Calculated properties

According to DFT (PBEsol), MgSiAs2 (R-3m) has a volume of 18.7 Å^3/atom.
According to DFT (PBEsol), FePt₂Ni (No. 47) (-2.4% [001] uniaxial strain) has a volume of 13.0 Å^3/atom.
At the DFT (PBE) level, ordered Ge₀.₂₅Si₀.₇₅C (No. 156) (P = 10 GPa) shows a volume of 10.7 Å^3/atom.
According to SevenNet-0 (machine-learned potential), ordered Mg₀.₅Zn₀.₅O (No. 8) (Cm configuration, 56% heteroatomic pairs) has a volume of 12.3 Å^3/atom.
At the DFT (PBE) level, Mo₂F₅ (No. 15) (remark: not the ground state; doubtful) shows a volume of 17.5 Å^3/atom.
According to DFT (PBE), NiAl₇ (No. 65) (-2% [100] uniaxial strain) has a volume of 15.4 Å^3/atom.
According to rev-vdW-DF2, WVS₂Se₂ (No. 156) (+2.4% (0001) biaxial strain) has a volume of 19.6 Å^3/atom.
According to CHGNet 0.3.0 (machine-learned potential), ZrTi₂N₃ (No. 12) (+2.4% (010) biaxial strain) has a volume of 10.7 Å^3/atom.
According to DFT (PBEsol), Pd2Ni2SiGe3 (Pm) (+3.6% biaxial strain in the (001) plane) has a volume of 14.7 Å^3/atom.
According to r2SCAN meta-GGA, Ti₃Rh₅ (No. 55) has a volume of 14.4 Å^3/atom. Measurements on it find a volume of 14.24 Å³/atom (diffraction).
At the MACE-MPA-0 (machine-learned potential) level, BaCu2SnSe4 (Ama2) (-1% biaxial strain in the (001) plane) shows a volume of 27.0 Å^3/atom. Experimentally, unstrained BaCu2SnSe4 (Ama2) has a volume of 26.37 Å³/atom (298 K, diffraction).
At the DFT (PBEsol) level, La₂CrNiO₆ (No. 225) shows a volume of 11.2 Å^3/atom.